At the SCAN level, InI in #63 shows a volume of 38.0 Å³/atom. Experimentally, InI (Cmcm) has a volume of 37.35 Å³/atom (diffraction).

According to SCAN, Hf4Ni7Ge6 in #229 has a density of states within about 0.4 eV of the Fermi energy of 0.724 states/eV per atom.

At the PET-MAD-S 1.6 (machine-learned potential) level, CdHgSSe in #160 (P = 4 GPa) shows a volume of 25.7 Å³/atom.

According to MACE-MPA-0 (machine-learned potential), MgZnO2 in P3m1 (+3% biaxial strain in the (11-20) plane, other dimensions held) has a lowest optical phonon frequency at Γ (imaginary shown as negative) of 122.0 cm-1.

At the GGA-PBE level, Ca2SnO4 in #55 (under uniaxial strain of -0.5% in the [001] direction) shows a lowest optical phonon frequency at Γ (imaginary shown as negative) of 100.3 cm-1.

At the AM05 level, B2 HfRu shows a density of states within about 0.2 eV of the Fermi energy of 0.214 states/eV per atom, an avg. Fermi velocity vF of 6.168 10⁵ m/s, a Drude plasma energy ħω_p averaged over directions of 4.085 eV and an orientation-averaged ρλ product of 23.65 10⁻¹⁶ Ω m².

According to LDA, wurtzite GaN has a volume of 11.1 Å³/atom. As measured, GaN (P63mc) has a volume of 11.52 Å³/atom (diffraction).

At the PET-OMat-S (machine-learned potential) level, FeMn2Sn in #225 shows a volume of 14.6 Å³/atom.

At the HSE06+D3(BJ) level, theta-Al2O3 in C2/m (+1.12% shear strain between [001] and [010]) shows a calculated smallest direct gap of 6.563 eV. When unstrained Al2O3 (sapphire, R-3c) is measured, the band gap is 8.86 eV (perpendicular orientation).

At the PET-OMat-S (machine-learned potential) level, Ge2As2STe4 in Cm shows a volume of 28.3 Å³/atom.

At the GGA-PBE level, W7Co in #229 shows a theoretical density of 17.91 g/cc, an average distance from each atom to its closest neighbor of 2.726 Å, an a of 6.296 Å and an average of the 8 shortest interatomic distances from the W site of 2.726 Å.

At the SCAN level, 2H-GaAs shows a bulk elastic modulus of 75 GPa. As measured, GaAs (F-43m) has a bulk modulus of 75.3 GPa (293 K).